SnSi3O8 in C2/m, Ge at the Si position (Ge(Si)) (site 1 of 2), 1 in every 9 substituted; PBE (remark: doubtful); substitution energy 3.03 eV
CdHgSeTe in R3m, In at the Cd position (In(Cd)), 1 in every 7 substituted; TPSS (remark: doubtful: it includes the strain energy of another functional's geometry); substitution energy 0.29 eV
CsAg2I3 in Cmcm, neutral Cu interstitial (Cu(i)), relative to the pure elements, supercell of 24 atoms; r2SCAN (remark: doubtful: it includes the strain energy of another functional's geometry); formation energy 2.32 eV
GaAl2P3 in P3m1; HSE06@PBE; calculated band gap 2.30 eV
WMo3C4(100) surface in Imm2, 7.2 Å thick; r²SCAN+SOC (remark: doubtful: it includes the strain energy of another functional's geometry); surface energy 3.69 J/m²
SnGeN2(010) surface in Ima2, 7.8 Å thick; HSE06@PBE; calculated smallest direct gap 2.543 eV
CoPd(100) surface in C2/m, 17.4 Å thick; MEAM (force field); surface energy 1.83 J/m²
BiSbTe3 in R3m, nanosheet, 1-layer slab; PBE0@PBE (remark: doubtful); electron affinity 3.78 eV
In2GaAs2Sb in P3m1; r2SCAN; lattice constant a 4.326 Å; lattice constant c 10.66 Å
PdSeS(100) surface in Pca2_1, 8.8 Å thick; WC; ionization potential 5.21 eV
wurtzite CdTe in P63mc, (10-10) surface, 8.1 Å film; PBE; surface energy 0.17 J/m²
Si3CGe2 in P3m1, (11-20) surface, 5.5 Å film; PBE; work function 4.76 eV
Nb3Mo4 in C2/m, (001) surface, 21.3 Å film; r²SCAN+rVV10; work function 3.70 eV
ScZrGa2Ge2 in Amm2; PBEsol; formation energy -0.63 eV per atom
Li2AuGa(110) surface in F-43m, 6.5 Å thick; WC; density of states within about 0.2 eV of the Fermi level 0.359 states/eV per atom
4H-Ge; PBE; lattice constant a 4.076 Å; lattice constant c 13.33 Å [experiment: a = 3.99, c = 13.107 Å (4-layer polytype, powder X-ray diffraction refinement)]
Li2Sn5(100) surface in P4/mbm, 15.3 Å thick; PBE; surface energy 0.52 J/m²
TaNb2N3 in P-6m2, W at the Nb position (W(Nb)), +1.5% (0001) epitaxial strain, dopant fraction 1/8; PBEsol; lattice constant a 2.975 Å; lattice constant c 8.521 Å; mean distance from the doped site to its 6 nearest neighbours 2.204 Å; change in volume per atom -0.257 %
3R-MoSSe in R3m, sheet, 1 layer; r2SCAN; hole mass (harmonic mean over directions) 0.657 m_e
face-centered cubic Rh(111) surface, 10.9 Å thick; PBE; work function 5.14 eV [experiment: work function = 5.4 eV (fcc, (111) face)]
Zr3N4 in Fd-3m, Al substituting for Zr (4-fold site), 16.7% Al; r2SCAN; net spin moment of the cell 1 μB; largest spin moment on one atom 0.117 μB
ZrAl3 in C2/m, neutral B interstitial (B(i)), supercell of 32 atoms; LAK; density of states within about 0.4 eV of the Fermi level 0.284 states/eV per atom
CsRbCu2Hf2N4 in I-42m; PBE+U; hole mass (harmonic mean over directions) 1.334 m_e; energy of mixing from RbCuHfN2 and CsCuHfN2 in the P-4m2 structure 1.775 meV/atom
Li6SbAs in Amm2; AM05; hole mass (harmonic mean over directions) 0.445 m_e; energy of mixing from Li3Sb and Li3As in the P63/mmc structure 10.30 meV/atom
Zr2Ti3 in Cm, neutral missing Zr atom (v(Zr)) (next to 6 Ti and 6 Zr), supercell of 30 atoms; r²SCAN+rVV10; density of states within about 0.4 eV of the Fermi level 1.178 states/eV per atom
HgZnSSe in R3m; PBEsol; bulk modulus 63 GPa
FeCo(010) surface in Cmmm, 16.2 Å thick; PBE; mean distance to the nearest neighbour 2.431 Å; distance between the film's outermost nuclei 14.24 Å; shortest distance between two atoms 2.379 Å
ZrVWC2(11-20) surface in R3m, 9.3 Å thick; LDA; density of states within about 0.2 eV of the Fermi level 0.680 states/eV per atom
WSe2 in P6_3/mmc, neutral missing W atom (v(W)), Se-rich chemical potentials, 24 atoms per supercell, biaxial ε∥ = -4.5% in (0001); PET-OMat-S+D3(BJ) (machine-learned potential); formation energy 2.56 eV
MgZnO2 in I41/amd, (001) surface, 8.6 Å film; PBE; ionization potential 4.58 eV
C54 TiSi2(010) surface in Fddd, 10.2 Å thick; PBE; density of states within about 0.2 eV of the Fermi level 0.569 states/eV per atom
NbO(110) surface in Pm-3m, 6.9 Å thick; PBE; work function 3.09 eV